Simulation summary

Within HSE06+BSE, SnTi$_2$Ca$_2$O$_8$ in C2/m, no. 12 is found to have a binding energy E$_b$ of the lowest-energy direct exciton of 1.345 eV, an excitation energy of the lowest-lying bright excitonic state of 3.702 eV and a refractive index at λ = 589 nm from the Bethe–Salpeter equation of 2.081. MgMoO$_4$ (magnesium molybdate) in C2/c, no. 15 was studied in HSE06+BSE, where its binding energy E$_b$ of the lowest-energy direct exciton equals 1.264 eV, its excitation energy of the lowest-lying bright excitonic state equals 3.288 eV and its refractive index at λ = 589 nm from the Bethe–Salpeter equation equals 2.179. Experiment gives MgMoO4 (C2/m) a refractive index of 1.84 (powder, at 589 nm, greatest principal value, grain immersion in white light). Within HSE06+BSE, Li$_3$TaO$_4$ (lithium orthotantalate) in Pmn2$_1$, no. 31 (under 7.5 GPa) is found to have a binding energy E$_b$ of the lowest-energy direct exciton of 1.025 eV, an excitation energy of the lowest-lying bright excitonic state of 4.718 eV and a refractive index at λ = 589 nm from the Bethe–Salpeter equation of 1.964. monoclinic benzene (C6H6) in P21/c (+3% biaxial strain in the (001) plane) was studied in HSE06+BSE, where its binding energy E$_b$ of the lowest-energy direct exciton equals 2.230 eV and its refractive index at λ = 589 nm from the Bethe–Salpeter equation equals 1.866. Within HSE06+BSE, SiH$_4$ (monosilane) in C2/c, no. 15 (under 8 GPa) is found to have a binding energy E$_b$ of the lowest-energy direct exciton of 0.510 eV, an excitation energy of the lowest-lying bright excitonic state of 5.680 eV, a reflectance (589 nm) of 13.44 % and a refractive index at 589 nm of 2.157. CsLaZnF6 in P312 was studied in HSE06+BSE (remark: doubtful), where its binding energy E$_b$ of the lowest-energy direct exciton equals 2.087 eV, its excitation energy of the lowest-lying bright excitonic state equals 5.383 eV and its refractive index at λ = 589 nm from the Bethe–Salpeter equation equals 1.497. VAg$_2$PO$_6$ in C2/m, no. 12 was studied in HSE06+BSE, where its binding energy E$_b$ of the lowest-energy direct exciton equals 0.938 eV and its excitation energy of the lowest-lying bright excitonic state equals 2.890 eV. SnBaF6 in Fm-3m (+1.6% (111) biaxial strain) was studied in G0W0+BSE, where its binding energy E$_b$ of the lowest-energy direct exciton equals 3.342 eV, its excitation energy of the lowest-lying bright excitonic state equals 7.823 eV and its refractive index at λ = 589 nm from the Bethe–Salpeter equation equals 1.354. Within HSE06+BSE, Al$_4$ScN$_5$ in Immm, no. 71 is found to have a binding energy E$_b$ of the lowest-energy direct exciton of 0.309 eV, an excitation energy of the lowest-lying bright excitonic state of 3.108 eV, a reflectance (589 nm) of 17.06 % and a refractive index at 589 nm of 2.407. Measurements on Al0.8Sc0.2N (wurtzite, P63mc) find a refractive index of 2.124 (film, at 1550 nm, in the basal plane, prism coupling). Lu2CN2O2 in P-3m1 was studied in HSE06+BSE (remark: doubtful), where its binding energy E$_b$ of the lowest-energy direct exciton equals 0.709 eV and its refractive index at λ = 589 nm from the Bethe–Salpeter equation equals 2.053. Within HSE06+BSE, LuYCl$_2$Br$_4$ in C2, no. 5 (+1.5% (001) biaxial strain) (remark: doubtful) is found to have a binding energy E$_b$ of the lowest-energy direct exciton of 1.296 eV, an excitation energy of the lowest-lying bright excitonic state of 4.336 eV and a refractive index at λ = 589 nm from the Bethe–Salpeter equation of 1.940. CaTiF$_6$ (calcium hexafluorotitanate) in Fm$\bar{3}$m, no. 225 was studied in HSE06+BSE, where its binding energy E$_b$ of the lowest-energy direct exciton equals 3.801 eV, its excitation energy of the lowest-lying bright excitonic state equals 4.510 eV and its refractive index at λ = 589 nm from the Bethe–Salpeter equation equals 1.561. C9H5N in P-1 was studied in HSE06+BSE, where its binding energy E$_b$ of the lowest-energy direct exciton equals 1.762 eV and its excitation energy of the lowest-lying bright excitonic state equals 2.583 eV. Within HSE06+BSE, C14H14N4O6 in P-1 is found to have a binding energy E$_b$ of the lowest-energy direct exciton of 1.619 eV. CS$_2$ (carbon disulphide) in Pbcn, no. 60 was studied in HSE06+BSE, where its binding energy E$_b$ of the lowest-energy direct exciton equals 2.845 eV and its excitation energy of the lowest-lying bright excitonic state equals 3.263 eV. C$_2$H$_5$NO$_2$ in P1, no. 1 (under 4 GPa) was studied in HSE06+BSE, where its binding energy E$_b$ of the lowest-energy direct exciton equals 3.045 eV, its excitation energy of the lowest-lying bright excitonic state equals 5.865 eV and its refractive index at λ = 589 nm from the Bethe–Salpeter equation equals 1.792. Rb$_3$ClBr$_2$ in P$\bar{3}$m1, no. 164 (at the lattice parameters of Cs$_3$ClBr$_2$) was studied in G0W0+BSE, where its binding energy E$_b$ of the lowest-energy direct exciton equals 1.159 eV, its excitation energy of the lowest-lying bright excitonic state equals 6.035 eV and its refractive index at λ = 589 nm from the Bethe–Salpeter equation equals 1.547. Within G0W0+BSE, TiZr$_3$O$_8$ in P$\bar{4}$3m, no. 215 (under 5 GPa) is found to have a binding energy E$_b$ of the lowest-energy direct exciton of 0.574 eV, an excitation energy of the lowest-lying bright excitonic state of 4.904 eV and a refractive index at λ = 589 nm from the Bethe–Salpeter equation of 2.331. Within G0W0+BSE, body-centered cubic sulphur hexafluoride (under 6 GPa) is found to have a binding energy E$_b$ of the lowest-energy direct exciton of 4.100 eV, an excitation energy of the lowest-lying bright excitonic state of 11.06 eV and a refractive index at λ = 589 nm from the Bethe–Salpeter equation of 1.372. CaHF (calcium hydride fluoride) in Pmmn, no. 59 was studied in G0W0+BSE, where its binding energy E$_b$ of the lowest-energy direct exciton equals 0.885 eV, its reflectance (589 nm) equals 6.947 % and its refractive index at 589 nm equals 1.716. SO3 in P21/c (+2% biaxial strain in the (001) plane) was studied in HSE06+BSE, where its binding energy E$_b$ of the lowest-energy direct exciton equals 2.292 eV, its excitation energy of the lowest-lying bright excitonic state equals 5.642 eV, its E$_{onset}$ (α = 10 μm⁻¹) equals 5.508 eV, its reflectance (589 nm) equals 6.591 % and its refractive index at 589 nm equals 1.691. CH$_4$N$_2$Se in P4/nmm, no. 129 (under 1 GPa) was studied in G0W0+BSE, where its binding energy E$_b$ of the lowest-energy direct exciton equals 1.762 eV and its refractive index at λ = 589 nm from the Bethe–Salpeter equation equals 1.799. N in Cmcm was studied in G0W0+BSE, where its binding energy E$_b$ of the lowest-energy direct exciton equals 6.372 eV, its excitation energy of the lowest-lying bright excitonic state equals 12.35 eV and its refractive index at λ = 589 nm from the Bethe–Salpeter equation equals 1.296. As measured, N2 (solid) has a refractive index of 1.22 (at 488 nm, 60 K). Ne in Fm-3m was studied in HSE06+BSE, where its binding energy E$_b$ of the lowest-energy direct exciton equals 3.924 eV, its excitation energy of the lowest-lying bright excitonic state equals 10.79 eV and its refractive index at λ = 589 nm from the Bethe–Salpeter equation equals 1.164. When Ne (Fm-3m) is measured, the exciton binding is 4.22 eV (by optical transmission, on a film).